Simulation summary

Compound & Space group & System & expt. & Theory & Remark & Result \\
\hline
AlGaP2 & P3m1 & at 2 GPa & - & DFT (PBEsol) & - & lowest optical-branch frequency at the BZ center (negative for an imaginary mode) 66.17 1/cm \\
AlGaN2 & P3m1 & at 7.5 GPa & - & HSE06@PBE & - & calculated VBM–CBM gap 4.40 eV \\
SiSn & P-6m2 & - & - & DFT (PBE) & doubtful: the gap is so narrow that the bands may be crossed or inverted & calculated VBM–CBM gap 0.05 eV \\
half-Heusler YNiBi & F-43m & - & - & revPBE & - & average volume per atom 23.0 Å3/atom \\
Ge4PtSTe4 & Cm & - & - & rVV10 & - & calculated VBM–CBM gap 0.00 eV \\
Mo2ReS8Ta & P3m1 & - & - & r2SCAN meta-GGA & - & N(E) within ~0.4 eV of E_F 0.303 states/eV per atom; spin polarization ratio near the Fermi energy 28.71 %; maximum spin magnetic moment on a single atom 0.534 Bohr magnetons \\
B2NP & R3m & +1.5% biaxial strain in the (0001) plane & - & optB88-vdW & - & strain-induced change in total energy 6.186 meV atom⁻¹; average in-plane stress (σ_xx + σ_yy)/2 (tensile > 0) 7.197 GPa \\
Cd2O8SSe & Amm2 & -0.8% biaxial strain in the (001) plane & - & DFT (PBE) & - & a-axis lattice constant 7.297 Å; lattice parameter b 5.516 Å; cell length c 8.599 Å; crystal density 4.451 g/cc; mean NN distance 1.697 Å; minimum first-shell coordination distance d_min of Se 1.655 Å \\
Co2Ge & Pnma & -2.25% uniaxial strain along [100] & - & DFT-LDA & - & N(E) within ~0.4 eV of E_F 1.058 states/eV per atom; spin polarization ratio near the Fermi energy -40.30 %; maximum spin magnetic moment on a single atom 0.878 Bohr magnetons \\
Al2BaHfO6 & R32 & - & - & DFT (PBE) & - & electron effective mass 0.51 m0 \\
Hg3SeTe2 & P3m1 & -3.6% uniaxial strain along [0001] & - & DFT-LDA & - & average volume per atom 31.5 Å3/atom \\
CrN3Ti2 & Immm & -0.8% biaxial strain in the (001) plane & - & SevenNet-0 (machine-learned potential) & - & average volume per atom 9.2 Å3/atom \\
CuH2KO2 & C2 & - & - & DFT-LDA & - & lowest optical-branch frequency at the BZ center (negative for an imaginary mode) -56.86 1/cm \\
ZrNCl & - & sheet, -2.4% biaxial strain in its plane & - & WC & - & valence band maximum below the vacuum level 6.14 eV \\
HfO8Ti2V & Pm & +2.4% uniaxial strain along [100] & - & DFT-LDA & - & maximum spin magnetic moment on a single atom 0.934 Bohr magnetons \\
Al2C4Ti3W3 & P3m1 & - & - & DFT (PBEsol) & - & formation energy -0.48 eV/atom \\
WZr2TiSi4 & Pm & - & - & DFT (PBE) & - & formation energy -0.63 eV/atom \\
CaO3Sn & R-3 & - & - & DFT (PBE) & - & electron effective mass 0.38 m0 \\
Ni3PdSi8 & Cmmm & - & - & DFT (PBEsol) & - & average volume per atom 13.8 Å3/atom \\
rock salt ClRb & - & at 0.5 GPa & ClRb (Fm-3m) at ambient pressure: volume = 35.60 Å³/atom (diffraction) & DFT (PBE) & - & average volume per atom 36.2 Å3/atom \\
Pb2STe & P4/nmm & at 3 GPa & - & DFT-LDA & - & average volume per atom 27.1 Å3/atom \\
As2B3P & Imm2 & +0.8% biaxial strain in the (100) plane & - & r2SCAN meta-GGA & - & average volume per atom 13.2 Å3/atom \\
HfTi5C3N3 & Cm & +1.2% biaxial strain in the (100) plane & - & vdW-DF-cx & - & N(E) within ~0.4 eV of E_F 0.313 states/eV per atom \\
O6RuSr2Ti & I4/m & -1.2% biaxial strain in the (001) plane & - & rev-vdW-DF2 & - & N(E) within ~0.2 eV of E_F 0.275 states/eV per atom; spin polarization ratio near the Fermi energy -66.56 %; maximum spin magnetic moment on a single atom 1.369 Bohr magnetons \\